As measured, CrPO4 (β, CrVO4 type, Cmcm) has a Néel temperature of 22 K. At the r2SCAN+U level, CrPO₄ (No. 74) shows an antiferromagnetic-to-paramagnetic transition temperature of 19 K, a magnetic ordering temperature in the mean-field approximation of 55 K, an asymptotic Curie temperature of -13 K, an energy span of the magnon dispersion of 11 meV, a speed of the fastest magnons of 1.6 km/s and a minimum magnon velocity v_min of 0.98 km/s.

In experiments on PbCrO4B (Pnma), the Curie-Weiss temperature is -45 K. According to r2SCAN+U, PbCrO₄B (No. 62) has an antiferromagnetic-to-paramagnetic transition temperature of 6.1 K, a magnetic ordering temperature in the mean-field approximation of 13 K, an asymptotic Curie temperature of 3.3 K, an energy span of the magnon dispersion of 4.8 meV, a speed of the fastest magnons of 0.50 km/s and a minimum magnon velocity v_min of 0.31 km/s.